Calculated properties

## Y3InO6 in Ia-3
r²SCAN+rVV10 results
volume per atom: 14.4 Å^3/atom

## SrCa3Mg4Si8O24 in P2, No. 3
r²SCAN results
volume per atom: 11.1 Å^3/atom

## copper zinc indium sulfide (CuZn2InS4) in Pmn21, No. 31
r²SCAN results
volume per atom: 20.4 Å^3/atom

## La(CN2)Cl in P21/m
r²SCAN+rVV10 results
volume per atom: 15.8 Å^3/atom
measured: volume 15.92 Å³/atom (diffraction)

## sodium praseodymium telluride (NaPr3Te4) in Pm-3m, No. 221
r²SCAN+rVV10 results
volume per atom: 32.5 Å^3/atom

## SrAlGeH in P3m1
r²SCAN results
volume per atom: 19.4 Å^3/atom

## AgSb2As in P4mm, No. 99
r²SCAN results
volume per atom: 24.3 Å^3/atom

## intermetallic CoRu3 in P63/mmc, No. 194
r²SCAN results
volume per atom: 12.8 Å^3/atom

## lithium niobium oxide (LiNb2O4) in Pnnm, No. 58
r²SCAN results
volume per atom: 11.2 Å^3/atom

## copper indium tin sulfide (Cu8InSn3S12) in P1, No. 1
B3LYP results
volume per atom: 21.4 Å^3/atom

## barium cerium oxide (Ba6CeO8) in Fm-3m, No. 225
r²SCAN results
volume per atom: 21.7 Å^3/atom

## MgCd2Te2S in Cmc21, No. 36
r²SCAN+rVV10 results
volume per atom: 30.3 Å^3/atom

## CaZrNi2Si2 in P-3m1
r²SCAN results
volume per atom: 17.1 Å^3/atom

## SrRu2Ge2B in P4/mmm, No. 123
r²SCAN results
volume per atom: 16.5 Å^3/atom

## manganese gallium oxide (Mn3Ga2O8) in C2/m, No. 12
HSEsol results
volume per atom: 11.0 Å^3/atom

## SnTaO3 in C2
r²SCAN results
volume per atom: 16.7 Å^3/atom
measured: SnTaO3 (Pm-3m): volume 11.68 Å³/atom (diffraction)

## intermetallic ZrCuSn in Pnma, No. 62
r²SCAN+rVV10 results
volume per atom: 18.4 Å^3/atom

## Bi2AsSe2 in C2/m, No. 12
r²SCAN+D4 results
volume per atom: 28.0 Å^3/atom

## Sr16BiCo7Nb8O48 in P-1, No. 2
r²SCAN+U results
volume per atom: 12.7 Å^3/atom

## cesium nickel arsenide (CsNiAs) in P4/nmm, No. 129
r²SCAN+rVV10 results
volume per atom: 32.2 Å^3/atom

## barium beryllium nitride (BaBe2N2) in I4/mcm, No. 140
r²SCAN results
volume per atom: 13.4 Å^3/atom

## ε-NbN in P63/mmc
r²SCAN results
volume per atom: 10.9 Å^3/atom
measured: NbN (Fm-3m): volume 10.50 Å³/atom (diffraction)

## LaSi3N5 in P212121, No. 19
r²SCAN results
volume per atom: 11.9 Å^3/atom

## Mg2CdZnSe4 in I-42m
r²SCAN results
volume per atom: 25.9 Å^3/atom